{"compound": "ordered Cd0.2Zn0.8Se", "space_group": "I-4m2", "method": "r²SCAN", "remark": "doubtful: it includes the strain energy of another functional's geometry", "formation enthalpy [eV atom⁻¹]": -0.8}
{"compound": "Al3In2BN6", "space_group": "Cm", "system": "lattice fixed to that of Ga2Al3BN6", "method": "GGA-PBEsol", "effective mass of electrons [mₑ]": 0.33}
{"compound": "InAl5N6 (indium aluminum nitride)", "space_group": "P3m1", "system": "at a pressure of 15 GPa", "method": "GGA-PBEsol", "lowest Γ-point phonon frequency excluding acoustic modes (imaginary reported as negative) [cm^-1]": 70.80, "average high-frequency dielectric constant": 4.953, "isotropically averaged refractive index n(λ → ∞)": 2.226}
{"compound": "GaAl2 intermetallic", "space_group": "C2/c", "system": "at a pressure of 8 GPa", "method": "GGA-PBE", "computed electronic band gap [eV]": 0.0}
{"compound": "ordered In0.5Ga0.5S", "space_group": "R3m", "method": "GGA-PBE", "remark": "doubtful: it includes the strain energy of another functional's geometry", "formation enthalpy [eV atom⁻¹]": -0.5}
{"compound": "WAg intermetallic", "space_group": "Cmmm", "method": "GGA-PBEsol", "remark": "doubtful: it includes the strain energy of another functional's geometry", "formation enthalpy [eV atom⁻¹]": 0.7}
{"compound": "FePt2Ni2 intermetallic", "space_group": "Imm2", "method": "r²SCAN+rVV10", "remark": "doubtful: it includes the strain energy of another functional's geometry", "formation enthalpy [eV atom⁻¹]": -0.1}
{"compound": "gallium(II) sulfide", "space_group": "R-3m", "system": "biaxial ε∥ = +1.2%, (0001) plane", "method": "r²SCAN+rVV10", "atomic volume [Å³/atom]": 22, "experimental value": "unstrained GaS (P63/mmc): volume 21.57 Å³/atom (diffraction)"}